Calculated properties

Formula  Symmetry  Case  experimental value  Method  Average volume per atom [Å3/atom]
AgCuAl2O4  P-6m2  -  -  PBEsol  10
ZrAl3-type Pd$_{3}$In  -  -  -  r2SCAN+SOC  16
CuSi  Immm  at p = 2.5 GPa  -  r2SCAN  14
AlBP2  Pmn21  -  -  LDA  15
RbLaS₂  R3̄m  -  volume = 30.54 Å³/atom (293 K, diffraction)  LDA  29
CuAuTe2  P3m1  -  -  SevenNet-l3i5 (machine-learned potential)  27
RbLiO  F-43m  -  RbLiO (Pnma): volume = 17.11 Å³/atom (diffraction)  PBEsol  18
MgLuAlO$_{4}$  Imma  [010] axis strained uniaxially by +2%  -  PBEsol  12
BaRhO6I  P312  -  -  r2SCAN  15
Mg$_{5}$ZnO$_{6}$  P-6m2  -  -  LDA  11
HfTiAuCu  P4mm  -  -  BEEF-vdW  17
CsAlTe$_{2}$  I4/mcm  -  -  PET-MAD-S 1.6 (machine-learned potential)  38
ordered Sn$_{0.6}$Si$_{0.1}$Ge$_{0.3}$  R3m  -  -  PBEsol  30
Mg4Pd3In  P4/mmm  -  -  r2SCAN  17
HfCuAg  I4mm  -  -  vdW-DF-C09  16
BaMg$_{2}$P$_{2}$  I4/mmm  -  -  PET-OMat-S (machine-learned potential)  24
Li$_{4}$NI  R-3m  -  -  HSE06  15
InGeTe2  R-3m  -1.5% biaxial strain in the (0001) plane  -  BEEF-vdW  30
ordered ZnS$_{0.5}$Te$_{0.5}$  P3m1  -  -  r2SCAN  24
YHfPtPd  F-43m  -  -  BLYP  21
BaSrScAsO$_{6}$  F-43m  -  -  MS-B86bl  13
CuAgB$_{2}$S$_{4}$  I-4  -  -  LDA  14
L12 Ni3Ge  Pm-3m  -  -  LDA  11
V4InGeN2  P-6m2  -  -  PBEsol  12
In4AsPSb2  I-4  +2% uniaxial strain along [001]  -  r2SCAN  31
IrCuAl$_{4}$  C2/m  -  -  MACE-MPA-0 (machine-learned potential)  14
Sr$_{2}$Ag  I4/mmm  -  -  LDA  34
AgCuHgSnS$_{4}$  I-4  +1.5% (100) biaxial strain  -  MACE-MPA-0 (machine-learned potential)  24
ordered HgSe$_{0.5}$S$_{0.5}$  Cmmm  -  -  LDA  28
Cs2KCuF6  Fm-3m  -2.4% biaxial strain in the (111) plane  -  PBEsol  17
Ag3TiF7  R3m  -  -  r2SCAN+rVV10  13
GaB2P3  P3m1  -  -  PBEsol  14